According to r²SCAN+rVV10, CsCu3I4 (P2) has a formation energy of -0.56 eV per atom.
At the r²SCAN level, HInNi3 (Pm-3m) shows a shear modulus of 81 GPa and a Young's modulus of 211 GPa.
According to r²SCAN+rVV10, Cs4S7Ti2 (C2) has a density of 3.68 g/cm³, an energy above competing phases of 17 meV/atom and a cohesive energy of 4.18 eV/atom.
According to r²SCAN+rVV10, tellurium trioxide (R-3) has a net magnetic moment of 0.00 μB per atom.
At the r²SCAN+rVV10 level, sodium calcium phosphate (P3m1) shows a density of 2.95 g/cm³ and a cohesive energy of 5.43 eV/atom. In experiments on NaCaPO4 (buchwaldite), the density is 3.21 g/cm³.
At the r²SCAN+rVV10 level, sodium arsenide (P63/mmc) shows a formation energy of -0.54 eV per atom. Measurements on it find a formation enthalpy of -205.02 kJ/mol, or -0.53122 eV/atom (single crystal, 298.15 K).
At the r²SCAN+rVV10 level, Be3N2 (P63/mmc) shows a density of 2.71 g/cm³, an energy above competing phases of 31 meV/atom and a cohesive energy of 5.48 eV/atom. When it is measured, the density is 2.71 g/cm³ (β, hexagonal, theoretical density).
According to r²SCAN, Li2Ni3F12 (P2) has a net magnetic moment of 0.00 μB per atom.
At the r²SCAN level, B2BaHfO6 (R-3c) shows a density of 5.53 g/cm³, an energy above competing phases of -40 meV/atom and a cohesive energy of 6.99 eV/atom.
According to r²SCAN, Na2RuOsO6 (P21/c) has a formation energy of -1.43 eV per atom.
According to r²SCAN, silver thioarsenate (Pmn21) has a volume of 22.6 Å³ per atom. When Ag3AsS4 (Pmn21) is measured, the volume is 22.33 Å³/atom (diffraction).
At the r²SCAN level, BaO6Ru2 (Amm2) shows a volume of 13.6 Å³ per atom.
At the r²SCAN level, BeNbNi2 (R-3m) shows a density of 7.91 g/cm³, an energy above competing phases of 44 meV/atom, a cohesive energy of 5.18 eV/atom and a states at Fermi level of 0.78 per eV per atom.
According to HSE06, CdGaInTe4 (I-4) has a calculated least direct gap of 1.82 eV, a density of 5.46 g/cm³ and an energy above competing phases of 3 meV/atom.
According to r²SCAN, MoNNb (P4/nmm) has a shear modulus of 170 GPa and a Young's modulus of 431 GPa.
According to r²SCAN, Be3La2N2 (Cmmm) has a volume of 15.5 Å³ per atom.
According to r²SCAN+rVV10, OPaS2Tl (P4/nmm) has a net magnetic moment of 0.00 μB per atom.
At the PBE level, Fe2NiSi6 (Cmmm) shows a density of 4.90 g/cm³, an energy above competing phases of 104 meV/atom, a cohesive energy of 4.97 eV/atom and a states at Fermi level of 0.41 per eV per atom.
According to r²SCAN, Na7Bi3O10 (C2) has a density of 5.85 g/cm³, an energy above competing phases of 15 meV/atom and a cohesive energy of 3.64 eV/atom.
At the r²SCAN level, Cs2LiSb2Y (P-4m2) shows a volume of 39.1 Å³ per atom.
At the r²SCAN+U level, CrO5PV (C2/c) shows a largest atomic moment of 2.36 μB, a magnetisation of 0.00 T and a lead of parallel spins over the best other order of -175.4 meV per magnetic atom.
According to r²SCAN, B2EuIr3 (P6/mmm) has a net magnetic moment of 1.13 μB per atom.
According to PBE, CuRbS (P63/mmc) has a formation energy of -0.66 eV per atom.
According to PBE, Pd2V (Immm) has a shear modulus of 78 GPa and a Young's modulus of 207 GPa.